Simulation summary

BLYP+D3(BJ) run on skippenite (Bi2Se2Te), under 6 GPa finished: calculated Eg (direct) = 0.546 eV; vs expt.: Bi2Se2Te (alloy, R-3m) at ambient pressure: band gap 0.25 eV (ARPES at 10-80 K)
PBEsol+D3 run on tetragonal AlB4N5 (I-4, no. 82), under 6 GPa finished: calculated Eg (direct) = 4.528 eV
HSE06 run on tetragonal LiAgGa2Se4 (I-42m, no. 121) finished: calculated Eg (direct) = 1.714 eV; vs expt.: Li0.5Ag0.5GaSe2 (alloy, I-42d): band gap 2.2 eV
CAM-B3LYP run on PtGeSe (Pca21) finished: calculated Eg (direct) = 3.796 eV